{"formula": "Na2NiH6", "sg": "Fm-3m, no. 225", "xc": "r²SCANh", "V/N [Å³ per atom]": 9.7}
{"formula": "InTi2RuO5", "sg": "Cmcm, no. 63", "xc": "r²SCAN+U", "V/N [Å³ per atom]": 12.6}
{"formula": "ordered Mg0.5Hg0.5S", "sg": "Pna2_1, no. 33", "xc": "r²SCAN+rVV10", "V/N [Å³ per atom]": 24.0}
{"formula": "A15 Ta3Sn", "lab value": "volume = 18.36 Å³/atom (diffraction)", "xc": "r2SCAN meta-GGA", "V/N [Å³ per atom]": 18.5}